Simulation summary

- ZrSnS4 (P2/m): DFT-LDA (remark: doubtful: it includes the strain energy of another functional's geometry) formation energy -1.03 eV/atom
- orpiment (As2S3), freestanding sheet, 2-layer stack: r²SCAN+D3(BJ) electron affinity 3.74 eV
- PdNiGe2 (Pmc21), (010) surface, 6.0 Å film: r2SCAN meta-GGA (remark: doubtful: it includes the strain energy of another functional's geometry) surface energy 1.55 J/m2
- TiO2-II (Pbcn): Buckingham (force field) volume 10.0 Å³/atom; vs measured: TiO2 (P42/mnm): volume = 10.41 Å³/atom (diffraction)
- Ti3IrSi4 (Pm): r2SCAN meta-GGA (remark: doubtful: the average over energy may be far from the value at the Fermi level itself, and can even change the other way) density of states within about 0.4 eV of the Fermi level 0.506 states/eV per atom
- tiemannite (HgSe), (110)-oriented surface, film 6.6 angstroms in thickness: GGA-PBE electron affinity 4.68 eV
- ordered In0.5Al0.5P (P-4m2), neutral In-on-Al antisite (In(Al)), 32-atom supercell, referenced to the pure elements: GGA-PBEsol formation energy 0.72 eV
- rock-salt InSe: DFT-LDA (remark: doubtful: it includes the strain energy of another functional's geometry) formation energy -0.42 eV/atom; vs measured: InSe (rhombohedral, R3m): formation enthalpy = -0.6115 eV/atom (298 K)
- CuTlSe2 (I-42d), (110)-oriented surface, film 4.1 angstroms in thickness: r2SCAN meta-GGA computed band gap 0.38 eV
- MnBi2Te4, neutral Mn-on-Bi antisite (Mn(Bi)) in a sheet, simulation box of 28 atoms: GGA-PBEsol net spin moment of the cell 24 μB, largest spin moment on one atom 4.054 μB
- α-Si3N4 (P31c): r2SCAN meta-GGA (remark: doubtful: it includes the strain energy of another functional's geometry) formation energy -1.32 eV/atom; vs measured: formation enthalpy = -828.9 kJ/mol (α)
- AlCu (P-6m2): r2SCAN meta-GGA formation energy -0.14 eV/atom; vs measured: AlCu (C2/m): formation enthalpy = -9.8 kcal/mol (298 K)